1. VRuIrGa [#216], (110)-oriented surface, 4.2 Å thick layer: r2SCAN meta-GGA net magnetic moment μ 0.02 μB/atom
2. CsTl2NbTe4 [#121], (001)-oriented surface, 18.0 Å thick layer: HSE06 hybrid DFT calculated band gap Eg 2.35 eV
3. KBaCoH6 [#216]: DD-RSH-CAM calculated maximum gap around the Fermi energy 6.535 eV, calculated ε(lowest unoccupied) − ε(highest occupied) 6.535 eV
4. AgNCO [#11], substitutional Se on the Ag site, site fraction 1/8: DFT-LDA (remark: doubtful: it includes the strain energy of another functional's geometry) substitutional energy 1.31 eV
5. Sc2AsSb [#123], (110)-oriented surface, 8.4 Å thick layer: HISS+SOC VBM depth below vacuum 4.39 eV
6. Rh3Co5 [I-4m2]: DFT (PBEsol) DOS within ~0.4 eV of EF 1.484 states/eV per atom, spin polarisation in the vicinity of the Fermi level -20.03 %, largest local magnetic moment (spin contribution) 1.618 μ_B
7. Nb2PN [#194], substitutional Se on the P site, 25% Se substitution: SCAN DOS within ~0.4 eV of EF 0.515 states/eV per atom
8. MgZn2N2 [#164], (10-11)-oriented surface, 10.2 Å thick layer: r2SCAN meta-GGA electron affinity χ 3.24 eV
9. ScIrBi [#216]: DFT-LDA average volume per atom 21.5 A^3/atom
10. Cs2CaCd2Te4 [P-1], Rb substituting for Cs, 1 in 8: r2SCAN meta-GGA substitutional energy 0.16 eV
11. Sr2CdO3 [P-3m1], (11-20) surface, 10.6 Å film: MS-B86bl calculated band gap Eg 1.86 eV
12. ZrAuZn2 [Fm-3m]: r2SCAN meta-GGA average volume per atom 16.4 A^3/atom
13. CuSnSbSe3 [#11], (010)-oriented surface, 6.0 Å thick layer: DFT (PBEsol) electron affinity χ 4.20 eV
14. Hf2NiC [#63], (001)-oriented surface, 6.7 Å thick layer: BLYP (remark: doubtful: it includes the strain energy of another functional's geometry) surface energy γ 2.09 J m⁻²
15. MnCo4Ge6 [I-42m], (001) surface, 8.5 Å film: DFT (PBEsol) DOS within ~0.2 eV of EF 0.539 states/eV per atom, spin polarisation in the vicinity of the Fermi level 5.10 %, largest local magnetic moment (spin contribution) 4.090 μ_B
16. TeSeF [#2]: rVV10 average volume per atom 22.8 A^3/atom
17. NbTi2Te6 [C2/m]: r2SCAN+rVV10 average volume per atom 28.0 A^3/atom
18. SrSb2 [#11]: HSE06 hybrid DFT DOS within ~0.2 eV of EF 0.097 states/eV per atom
19. L21 GdAu2In, (110)-oriented surface, 4.9 Å thick layer: r2SCAN meta-GGA DOS within ~0.2 eV of EF 0.566 states/eV per atom, largest local magnetic moment (spin contribution) 6.837 μ_B
20. AlB2-type VB2 [P6/mmm], (10-11) surface, 15.6 Å film: PBEsol+DMFT maximum long-time d-shell magnetic moment in the paramagnetic phase 0.196 μ_B, largest instantaneous d-electron local moment 1.780 μ_B, quasiparticle mass renormalisation 1.190
21. PdAl2 [Fm-3m], Mn substituting for Al, 1 in 32: r2SCAN meta-GGA (remark: doubtful) DOS within ~0.4 eV of EF 0.348 states/eV per atom
22. NdCrO4 [#141], (110)-oriented surface, 5.1 Å thick layer: SOGGA DOS within ~0.2 eV of EF 0.922 states/eV per atom, spin polarisation in the vicinity of the Fermi level 99.90 %, largest local magnetic moment (spin contribution) 2.972 μ_B
23. Mg2HgS3 [#43]: MACE-MPA-0 (machine-learned potential) E_f -0.99 eV per atom
24. Nb6VPd [#139], substitutional W on the vanadium site, site fraction 1/4: WC DOS within ~0.4 eV of EF 1.004 states/eV per atom
25. SrCaCr2O8 [#119], neutral O vacancy (site 2 of 2), supercell size: 36 atoms, reference: pure elements: DFT (PBEsol) ΔEf 4.21 eV
26. Cd3Hg2ZnS6 [#156], neutral S vacancy (next to 3 Cd and 1 Hg), 48-site supercell: DD-r2SCANH calculated maximum gap around the Fermi energy 1.844 eV, calculated ε(lowest unoccupied) − ε(highest occupied) 1.844 eV
27. K2HgTe2 [#72], substitutional Sb on the Te site, site fraction 1/12: r2SCAN meta-GGA (remark: doubtful) calculated maximum gap around the Fermi energy 0.613 eV
28. SrCa3Mg4 [#123]: HSE06 hybrid DFT DOS within ~0.4 eV of EF 0.720 states/eV per atom
29. Sn2GeSi3C2 [Pmm2]: r2SCAN meta-GGA average distance d_avg from Sn to the 4 nearest atoms 2.460 angstrom
30. cubic Si3N4: HSE06 hybrid DFT calculated maximum gap around the Fermi energy 4.756 eV, calculated ε(lowest unoccupied) − ε(highest occupied) 4.756 eV; vs measured: band gap 4.85 eV (powder, soft X-ray emission and absorption)
31. In7AlP4As4 [#35]: r2SCAN meta-GGA unit-cell parameter a 8.404 angstrom, unit-cell parameter b 8.419 angstrom, lattice parameter c 11.90 angstrom
32. Fe3Pt6MnNi2 [#12]: r2SCAN meta-GGA (remark: not the ground state) net magnetic moment μ 1.56 μB/atom